DFT results

Crystal & Symmetry & System & Functional & Remark & Result & experiment \\
\hline
Li$_{4}$AgCl$_{5}$ & R$\bar{3}$m & uniaxial [11$\bar{2}$0] strain of +2%, laterally clamped & DFT-PBE & doubtful & m$_{h}$* (harmonic average over directions) 2.959 m0 & - \\
ThCu$_{2}$Sn$_{2}$ & P4/nmm & +2% biaxial strain parallel to (001) & PET-OMat-S (machine-learned potential) & - & energy difference ΔE with respect to the unstrained lattice 4.280 meV per atom; mean in-plane stress (negative in compression) 1.641 GPa & - \\
NaLiIr$_{2}$O$_{4}$ & P2/m & - & DFT-PBE & doubtful & m$_{h}$* (harmonic average over directions) 2.352 m0 & - \\
Li$_{2}$RhScO$_{4}$ & P$\bar{3}$m1 & - & DFT-PBEsol & - & crystallographic density D$_{x}$ 3.914 g/cm3; mean nearest-neighbour (NN) spacing 1.843 Å; lattice constant a 3.164 Å; lattice parameter c 11.04 Å; mean distance between the scandium site and the 6 closest atoms 2.112 Å & - \\
SnGeSSe & Pmc2$_{1}$ & ε_[001] = +0.5%, uniaxial & rev-vdW-DF2 & - & cell volume per atom 24.0 Å³/atom & - \\
PbGeO$_{3}$ & R32 & - & MACE-MPA-0+D3(BJ) (machine-learned potential) & - & incompressibility 134 GPa & PbGeO3 (Pm-3m): bulk modulus = 196 GPa (powder, Birch-Murnaghan fit to diamond-anvil-cell P-V data) \\
Mg$_{7}$Mn & Fm$\bar{3}$m & at the lattice parameters of Mg$_{7}$Ti & MACE-MPA-0 (machine-learned potential) & - & longitudinal sound speed in the polycrystalline material 5.468 km s⁻¹; polycrystalline shear wave velocity 2.935 km s⁻¹; elastic-constant Debye temperature T$_{D}$ 348.6 K & - \\
Cd$_{4}$SiS$_{6}$ & Cc & - & HSE06@PBE & - & calculated direct gap E$_{g}$,dir 2.539 eV & band gap = 2.75 eV (monoclinic) \\
B-phase VO$_{2}$ & - & - & DFT-PBE & - & density of electronic states g(E) within roughly 0.4 eV on either side of the Fermi level 0.413 states/eV per atom; spin polarisation of the electronic states near the Fermi level 92.28 %; largest on-site spin moment 0.895 μB & - \\
Co$_{2}$Au & I4/mmm & - & SevenNet-0 (machine-learned potential) & - & heat of formation 0.23 eV per atom & - \\
CsTlF3 & Pm-3m & - & PBE+D3(BJ) & - & heat of formation -2.24 eV per atom & - \\
Fe$_{2}$Co$_{4}$PbSi & R$\bar{3}$m & +1% biaxial strain parallel to (0001) & DFT-PBE & - & total magnetic moment per atom 1.21 μB/atom & - \\